yttrium disulfide in Immm, No. 71 was studied in revTPSS, where its heat of formation equals -1.83 eV/atom.
HfZrN in P2/m was studied in r2SCAN, where its mean Zr–neighbor distance (3 nearest neighbors) equals 2.291 angstrom.
CaHfSb$_{2}$ in R-3m, No. 166 was studied in PBEsol, where its heat of formation equals -0.75 eV/atom.
Within PBEsol+DMFT, C11b Cr$_{2}$Al in I4/mmm, No. 139 is found to have a largest paramagnetic-state d-shell local moment at long times of 0.277 Bohr magnetons, a maximum instantaneous local moment of a d shell of 1.950 Bohr magnetons and a ratio of the quasiparticle effective mass to the band mass of 1.337.
In the lab, Ti2Cd (I4/mmm) shows a = 2.865, c = 13.42 Å (powder, X-ray diffraction). Within r2SCAN, Ti$_{2}$Cd in I4/mmm, No. 139 is found to have a mass per unit volume of 6.341 g/cm^3, a mean nearest-neighbour (NN) spacing of 2.821 angstrom, a cell parameter a of 2.843 angstrom, a cell parameter along the c axis of 13.49 angstrom and a mean Cd–neighbor distance (12 nearest neighbors) of 3.030 angstrom.
BaLu$_{2}$O$_{2}$ in I4/mmm, No. 139 was studied in SOGGA, where its electronic density of states near the Fermi level (within about 0.4 eV) equals 0.570 states/eV per atom.
CeSnO$_{4}$ in R-3m, No. 166 (1:1 superlattice) was studied in HSE06, where its G$_{Hill}$ equals 65.82 GPa, its Young's modulus (Voigt–Reuss–Hill average) equals 179.2 GPa, its Hill-averaged Poisson ratio equals 0.362, its longitudinal sound velocity v$_{l}$ (polycrystalline) equals 6.380 km s⁻¹, its isotropic aggregate V$_{S}$ equals 2.971 km s⁻¹ and its θ$_{D}$ from elastic constants equals 435.3 K.
Within PBEsol, SrMg$_{2}$SnGe in I4mm, No. 107 (3:3 superlattice) is found to have a V/N of 25.2 Å^3/atom.
A15 Ta$_{3}$Ge was studied in PBEsol, where its heat of formation equals -0.19 eV/atom.
Within PBEsol, SrNiSnGe2 in I4mm is found to have a V/N of 20.5 Å^3/atom.
Within TPSS, InSb$_{2}$ in P6/mmm, No. 191 is found to have an electronic density of states near the Fermi level (within about 0.4 eV) of 0.524 states/eV per atom.
Within r2SCAN, Y$_{2}$Ir$_{3}$Ga in R-3m, No. 166 is found to have an electronic density of states near the Fermi level (within about 0.4 eV) of 0.589 states/eV per atom, a G$_{Hill}$ of 66.58 GPa, a Young's modulus (Voigt–Reuss–Hill average) of 177.3 GPa, a C11 of 297.1 GPa, a C12 of 105.2 GPa and a C13 of 121.8 GPa.